L12 Pt3Cd / r2SCAN (remark: doubtful) / average vF: 4.155 10⁵ m/s
EuGe2 (P6/mmm) / PBE / average vF: 3.152 10⁵ m/s / maximum local spin moment: 6.509 μB
Heusler Ru2TiSn (Fm-3m) / WC / average vF: 2.010 10⁵ m/s
TiCrSb2 (P-3m1) / LDA / average vF: 2.219 10⁵ m/s / maximum local spin moment: 2.248 μB
ordered Zr0.5Ti0.5N (P-6m2) / PBE (remark: doubtful) / average vF: 4.235 10⁵ m/s
L10 PdAu / LDA / average vF: 5.048 10⁵ m/s
Co2FeSi (Fm-3m) / LDA / average vF: 2.293 10⁵ m/s / maximum local spin moment: 2.574 μB [observed: ordered moment 2.6 μB (L2_1 full Heusler, for Fe, 300 K, XMCD at L2)]
InGaNSb (P3m1) / PBE (remark: doubtful) / average vF: 3.985 10⁵ m/s
rock-salt EuO / r2SCAN / average vF: 1.535 10⁵ m/s / maximum local spin moment: 6.610 μB [observed: ordered moment 6.9 μB (rock salt, for Eu)]
TiSTe (P3m1) / PBEsol / average vF: 2.614 10⁵ m/s
Ni2CuZn (Fm-3m) / PBE / average vF: 5.663 10⁵ m/s
MnRh (Pm-3m) / r²SCAN+rVV10 (remark: doubtful) / average vF: 3.786 10⁵ m/s
TiAl3-type Pd3In (I4/mmm) / PBE / average vF: 6.342 10⁵ m/s
HfZrN2 (P-6m2) / PBEsol (remark: doubtful) / average vF: 4.772 10⁵ m/s
CsCl-type CoAl / PBE (remark: doubtful) / average vF: 2.924 10⁵ m/s
hcp Y (P63/mmc) / PBE (remark: doubtful) / average vF: 2.673 10⁵ m/s
BaAu2 (P6/mmm) / r2SCAN / average vF: 7.372 10⁵ m/s
Ga2NAs (R3m) / PBE+D3(BJ) (remark: doubtful) / average vF: 4.531 10⁵ m/s
ω-Zr / vdW-DF-cx (remark: doubtful) / average vF: 3.013 10⁵ m/s
hcp Co (P63/mmc) / PBE+D2 (remark: doubtful) / average vF: 3.535 10⁵ m/s
TiSi (Cmmm) / BLYP (remark: doubtful) / average vF: 4.388 10⁵ m/s
AgAl (R-3m) / PBE+D3 (remark: doubtful) / average vF: 8.596 10⁵ m/s
ZrN (P6_3/mmc) / PBEsol (remark: doubtful) / average vF: 4.636 10⁵ m/s
FeCoNi (Imm2) / LDA / average vF: 2.424 10⁵ m/s / maximum local spin moment: 2.350 μB
HgZnBiBr (P3m1) / PBE+D3(BJ) (remark: doubtful) / average vF: 3.460 10⁵ m/s
NiCu2 (I4/mmm) / PBE / average vF: 4.718 10⁵ m/s
Cu2SnBi (P-6m2) / PBE+D3 (remark: doubtful) / average vF: 8.416 10⁵ m/s
CrAsBr (P3m1) / rev-vdW-DF2 / average vF: 1.916 10⁵ m/s / maximum local spin moment: 2.450 μB
Fe2CoNi (Pmmm) / PBEsol / average vF: 2.857 10⁵ m/s / maximum local spin moment: 2.467 μB
TiS2 (P-3m1) / PBE+D3(BJ) / average vF: 3.349 10⁵ m/s
NbP (P-6m2) / PBEsol / average vF: 3.061 10⁵ m/s
ordered In0.5Ga0.5Sb (Cm) / PBE (remark: doubtful) / average vF: 8.506 10⁵ m/s